Lattice constant c, by material and method

### InPS4 (I-4)
| source | value | notes |
|---|---|---|
| PBE | 9.144 Å | calculated |
| HSE06 | 9.08 Å | calculated |
| LDA | 8.909 Å | calculated |
| revTPSS | 8.87 Å | calculated |
| PBEsol | 8.962 Å | calculated |
| PBE0 | 9.116 Å | calculated |
| r2SCAN | 9.046 Å | calculated |
| rev-vdW-DF2 | 9.114 Å | calculated |
| measured | 9.02 Å | tetragonal |

### Sr2Cu3Se2O2 (I4/mmm)
| source | value | notes |
|---|---|---|
| r2SCAN | 19.11 Å | calculated |
| measured | 18.82 Å | powder neutron diffraction |

### wurtzite CdTe
| source | value | notes |
|---|---|---|
| PBEsol | 7.52 Å | calculated |
| r2SCAN | 7.597 Å | calculated |
| PBE+D3(BJ) | 7.558 Å | calculated |
| HSE06 | 7.597 Å | calculated |
| LDA | 7.444 Å | calculated |
| PBE | 7.665 Å | calculated |
| measured | 7.47 Å | hexagonal |
| measured | 7.5 Å | wurtzite |

### Mn3O4 (I41/amd)
| source | value | notes |
|---|---|---|
| r2SCAN | 9.431 Å | calculated |
| HSE06 | 9.525 Å | calculated |
| PBEsol | 9.312 Å | calculated |
| PBE0 | 9.525 Å | calculated |
| PBE | 9.57 Å | calculated |
| SCAN | 9.396 Å | calculated |
| PBE+U | 9.697 Å | calculated |
| LAK | 9.53 Å | calculated |
| measured | 9.42 Å | tetragonal |
| measured | 9.439 Å | tetragonal spinel |

### delafossite AgRhO2 (R-3m)
| source | value | notes |
|---|---|---|
| PBEsol | 18.56 Å | calculated |
| PBE | 18.84 Å | calculated |
| measured | 18.591 Å | powder X-ray diffraction |

### EuCuAs (P63/mmc)
| source | value | notes |
|---|---|---|
| LDA | 7.94 Å | calculated |
| measured | 8.261 Å | powder XRD |

### IrMn (P4/mmm)
| source | value | notes |
|---|---|---|
| PBEsol | 3.576 Å | calculated |
| LDA | 3.584 Å | calculated |
| measured | 3.643 Å | diffraction |

### Li3AuO3 (P42/mnm)
| source | value | notes |
|---|---|---|
| PBE | 3.611 Å | calculated |
| measured | 3.576 Å | X-ray powder diffraction |

### BaZnPF (P4/nmm)
| source | value | notes |
|---|---|---|
| PBE | 9.519 Å | calculated |
| measured | 9.457 Å | 293 K, diffraction |

### ZrMn2 Laves phase
| source | value | notes |
|---|---|---|
| LDA | 8.013 Å | calculated |
| PBEsol | 8.095 Å | calculated |
| measured | 8.276 Å | - |
| measured | 8.279 Å | MgZn2 type (C14) |
| measured | 8.222 Å | C14, X-ray diffraction |
| measured | 8.22 Å | MgZn2 type (C14) |

### LiTmS2 (R-3m)
| source | value | notes |
|---|---|---|
| PBEsol | 17.96 Å | calculated |
| measured | 18.48 Å | α-NaFeO2 type, X-ray diffraction |

### Tl3AsO4 (P63)
| source | value | notes |
|---|---|---|
| HSE06 | 5.278 Å | calculated |
| PBE | 5.366 Å | calculated |
| r2SCAN | 5.206 Å | calculated |
| PBEsol | 5.175 Å | calculated |
| measured | 5.238 Å | single crystal, 298 K, single-crystal X-ray diffraction |